DFT results

| Compound | Symmetry | Case | measured | Theory | Remark | Result |
|---|---|---|---|---|---|---|
| triclinic CaGe2O5 | - | under uniaxial strain of -1.5% in the [010] direction | unstrained CaGe2O5 (P-1): volume = 11.35 Å³/atom (diffraction) | PET-OMAD-S+D3(BJ) (machine-learned potential) | - | average volume per atom 11.2 Å^3/atom |
| monoclinic HfTiI8 | P2, monoclinic | - | - | HSE06 | - | theoretical electronic band gap 1.87 eV |
| monoclinic ZnTiO3 | C2/m, monoclinic | - | - | MACE-MPA-0+D3(BJ) (machine-learned potential) | without LO-TO splitting | highest Γ-point phonon frequency 720 1/cm |
| tetragonal K4Cd2CS2 | P4/mmm, tetragonal | at a pressure of 2 GPa | - | PBE | - | a 4.866 Å; length of lattice vector c 9.742 Å; ρ 3.293 g cm⁻³; mean nearest-neighbor separation 2.839 Å; distance from sulfur to the closest atom in its first coordination shell 3.039 Å; largest S–ligand distance in the first coordination shell 3.049 Å |
| Ge3Si | C2/m | +1.6% biaxial strain in the (100) plane, other dimensions held | - | PBEsol | - | lowest ω_opt(Γ) (< 0 if imaginary) 83.37 1/cm |
| cubic TaAg3 | Pm-3m, cubic | under uniaxial strain of +3% in the [111] direction | - | LDA | - | theoretical electronic band gap 0.00 eV |
| ThMn12-type GdTiFe11 | Imm2, orthorhombic | - | - | PBE+U | - | ΔHf -0.07 eV/atom |
| tetragonal Cu2NiSnSe4 | I-4, tetragonal | (110) biaxial strain, ε∥ = +1.5%, ε⊥ = 0 | - | PET-OMat-S (machine-learned potential) | - | energy difference ΔE with respect to the unstrained lattice 4.267 meV/atom; mean in-plane stress (negative in compression) 1.952 GPa |